formula; space group; system; experiment; theory; remark; result
BaAu2Sn2; I4/mmm; -; -; MS-PBEl; -; DOS near E_F (about ±0.2 eV) 0.442 states/eV per atom
cubic Sr4Cd; Pm-3m, #221; -; -; MS2; -; DOS near E_F (about ±0.2 eV) 1.558 states/eV per atom
Ir3PtGe4; P4/mmm; -; -; MS1; -; DOS near E_F (about ±0.2 eV) 0.643 states/eV per atom
tetragonal Sr4SnP; P4/mmm, #123; -; -; DFT (r2SCAN); -; "DOS near E_F (about ±0.2 eV) 0.410 states/eV per atom; Drude plasma energy ħω_p averaged over directions 2.226 eV; basal-plane Drude plasma energy ħω_p 2.028 eV; Drude ħω_p (c-axis component) 2.577 eV; directionally averaged resistivity–mean free path product 41.09 10⁻¹⁶ Ω m²; (ρλ)_ab 47.03 10⁻¹⁶ Ω m²"
trigonal SrMgCu2Si2; P-3m1, #164; -; -; r2SCAN+SOC; -; DOS near E_F (about ±0.2 eV) 0.391 states/eV per atom
cubic La2InCu; Fm-3m, #225; -; -; DFT (r2SCAN); -; "DOS near E_F (about ±0.2 eV) 0.927 states/eV per atom; mean magnitude of the group velocity on the Fermi surface 2.420 10⁵ m/s"
rhombohedral CdCu4S4Se; R3m, #160; -; -; DFT (PBEsol); -; DOS near E_F (about ±0.2 eV) 0.755 states/eV per atom
trigonal ZrHfS3Te; P3m1, #156; biaxial ε_∥ = +0.5%, (0001) plane; -; r2SCAN+rVV10; -; "DOS near E_F (about ±0.2 eV) 0.211 states/eV per atom; strain energy 0.478 meV/atom; average in-plane normal stress (+ tensile, − compressive) 0.692 GPa"
Mg2IrSi2; P4/mbm; -; -; DFT (r2SCAN); -; DOS near E_F (about ±0.2 eV) 0.140 states/eV per atom
CaCu2Sn; R-3m; -; -; DFT (LDA); -; DOS near E_F (about ±0.2 eV) 0.268 states/eV per atom
Heusler MgNi2In; Fm-3m; -; -; WC; -; "DOS near E_F (about ±0.2 eV) 0.601 states/eV per atom; mean magnitude of the group velocity on the Fermi surface 5.681 10⁵ m/s"
Ti6InGa; P-6m2; on the lattice of Ti6InBi; -; DFT (PBEsol); -; DOS near E_F (about ±0.2 eV) 0.995 states/eV per atom
CsPtH2; Cmcm; -; -; DFT (r2SCAN); doubtful: the k-mesh, or the interpolation on it, may be too coarse; DOS near E_F (about ±0.2 eV) 0.098 states/eV per atom
YScPd2; Fm-3m; -; -; hybrid DFT (HSE06); -; "DOS near E_F (about ±0.2 eV) 0.537 states/eV per atom; mean magnitude of the group velocity on the Fermi surface 7.499 10⁵ m/s; polycrystalline shear modulus in the Voigt-Reuss-Hill approximation 27.84 GPa; Hill Young's modulus E_H 76.57 GPa; c11 153.8 GPa; c12 76.22 GPa"
rhombohedral BaRhAu2; R-3m, #166; -; -; HSE03+SOC; -; "DOS near E_F (about ±0.2 eV) 0.504 states/eV per atom; mean magnitude of the group velocity on the Fermi surface 5.535 10⁵ m/s"
Zn2Ni3Si; R-3m; -; -; mBEEF; -; DOS near E_F (about ±0.2 eV) 0.330 states/eV per atom
monoclinic molybdenum diarsenide; C2/m, #12; applied [001]–[010] shear of +6.75%; -; DFT (r2SCAN); -; "DOS near E_F (about ±0.2 eV) 0.307 states/eV per atom; strain energy 17.99 meV/atom; stress in shear 4.936 GPa"
NaAuZn2Sn; I4mm; -; -; r2SCAN+SOC; -; DOS near E_F (about ±0.2 eV) 0.422 states/eV per atom
tetragonal MoSi; P4/nmm, #129; -; -; hybrid DFT (HSE06); -; "DOS near E_F (about ±0.2 eV) 0.228 states/eV per atom; mean magnitude of the group velocity on the Fermi surface 5.563 10⁵ m/s"
hexagonal ScTi5; P-62m, #189; -; -; LAK; -; DOS near E_F (about ±0.2 eV) 0.828 states/eV per atom
tetragonal Mg3SnS4; P4/mmm, #123; applied [100]–[001] shear of +5.4%; -; DFT (PBEsol); -; "DOS near E_F (about ±0.2 eV) 0.023 states/eV per atom; strain energy 6.034 meV/atom; stress in shear 1.856 GPa"
orthorhombic Zr2NbVN4; Pmm2, #25; -; -; DFT (PBEsol); -; "DOS near E_F (about ±0.2 eV) 0.557 states/eV per atom; polycrystalline shear modulus in the Voigt-Reuss-Hill approximation 149.5 GPa; Hill Young's modulus E_H 382.3 GPa; Poisson's ratio (Voigt–Reuss–Hill average) 0.278; longitudinal wave speed c_L in a polycrystal 8.088 km s⁻¹; v_t (polycrystal) 4.482 km s⁻¹"
orthorhombic CaNiC2; Amm2, #38; -; -; vdW-DF-C09; -; "DOS near E_F (about ±0.2 eV) 0.151 states/eV per atom; mean magnitude of the group velocity on the Fermi surface 1.960 10⁵ m/s"
tetragonal Sc4PtAg3; P4/mmm, #123; -; -; DFT (LDA); -; DOS near E_F (about ±0.2 eV) 0.826 states/eV per atom
CuFeSb; P4/nmm; -; ordered moment = 1.5 μB (for Fe, neutron powder diffraction); r2SCAN-L; -; "DOS near E_F (about ±0.2 eV) 0.430 states/eV per atom; spin polarisation of the electronic states near the Fermi level -18.77 %; maximum local spin moment 2.575 Bohr magnetons"
Zr4GaZnC2; P-6m2; -; -; DFT (PBEsol); -; "DOS near E_F (about ±0.2 eV) 0.628 states/eV per atom; polycrystalline shear modulus in the Voigt-Reuss-Hill approximation 36.51 GPa; Hill Young's modulus E_H 99.83 GPa; c11 247.9 GPa; c12 93.62 GPa; c13 64.43 GPa"
orthorhombic TiRu2RhAl2; Cmmm, #65; uniaxial [010] strain of -1.2%; -; DFT (r2SCAN); -; "DOS near E_F (about ±0.2 eV) 0.355 states/eV per atom; strain energy 1.875 meV/atom; uniaxial normal stress (compression negative) -3.541 GPa"
BaLaPd2P2; P-3m1; -; -; DFT (PBEsol); -; DOS near E_F (about ±0.2 eV) 0.262 states/eV per atom
tetragonal LaCoIn5; P4/mmm, #123; -; -; DFT (LDA); -; DOS near E_F (about ±0.2 eV) 0.432 states/eV per atom
cubic IrCu2Al; F-43m, #216; -; -; DFT (PBEsol); -; "DOS near E_F (about ±0.2 eV) 0.355 states/eV per atom; mean magnitude of the group velocity on the Fermi surface 7.176 10⁵ m/s; c11 189.9 GPa; c12 203.1 GPa; c44 116.0 GPa"
tetragonal ordered MgZr0.5Ti0.5; P4mm, #99; -; -; OFR2; -; "DOS near E_F (about ±0.2 eV) 0.635 states/eV per atom; mean magnitude of the group velocity on the Fermi surface 3.398 10⁵ m/s"
tetragonal Y2AgO2; I4/mmm, #139; -; -; hybrid DFT (HSE06); -; "DOS near E_F (about ±0.2 eV) 0.148 states/eV per atom; polycrystalline shear modulus in the Voigt-Reuss-Hill approximation 37.92 GPa; Hill Young's modulus E_H 98.12 GPa; c11 151.8 GPa; c12 69.79 GPa; c13 40.22 GPa"